formula; space group; system; experimental value; functional; remark; ionization energy [eV]
Sb2Se3; Pnma; sheet, 2 layers; Sb2Se3 (orthorhombic, Pbnm setting, Pnma): ionisation energy = 5.13 eV ((100) face, XPS valence band edge and secondary electron cut-off); PBEsol+D3; -; 5.0
2H-WSSe; P63mc; sheet, 1 layer; -; DFT (r2SCAN); doubtful; 5.3
WMoSe3Te; -; sheet; -; DFT-PBE; doubtful; 5.3
cubic BAs; -; (110) slab, 6.8 Å slab; -; DFT-PBEsol; -; 5.3
CdTe; -; (10-10) film, about 12 Å thick; -; DFT-PBEsol; -; 5.3
Sn2SSe3; Cm; isolated sheet, 2 monolayers; -; PBE+D3(BJ); doubtful; 5.9
Cd2ZnCl6; C2/m; sheet, 1 layer; -; HSE06@PBE; -; 8.9
SnGe3; P3m1; (11-20) slab, H-passivated thin film, t = 8.4 Å; -; DFT-PBE; -; 4.7
GeSiO4; Cmmm; (010) slab, 12.3 Å slab; -; DFT-PBEsol; -; 7.8
HfO2; P4_2/nmc; (100) slab, 7.1 Å slab; -; DFT-PBEsol; -; 5.8
CaCd2As2; P-3m1; (11-20) slab, 4.5 Å slab; -; DFT-PBE; -; 4.7
GaAl4As5; Cm; (010) slab, 4.0 Å slab; -; DFT-PBEsol; -; 5.6
SnPtS2Se2; Pm; sheet, 2 layers; -; DFT (LDA); doubtful: the k-points may have missed a band edge, or a crossing of bands; 5.4
h-BN-type MgO; -; (10-10) slab, 18.3 Å slab; MgO (Fm-3m): ionisation energy = 6.7 eV (MIES); DFT-PBEsol; -; 5.3
GaS; -; isolated sheet; -; PW91; -; 6.3
AlN; P-6m2; isolated sheet, 2 monolayers; AlN (P63mc): ionisation energy = 9.5 eV (air-exposed epitaxial film, unchanged after sputter and anneal, synchrotron ARUPS); DFT-PBE; doubtful; 5.6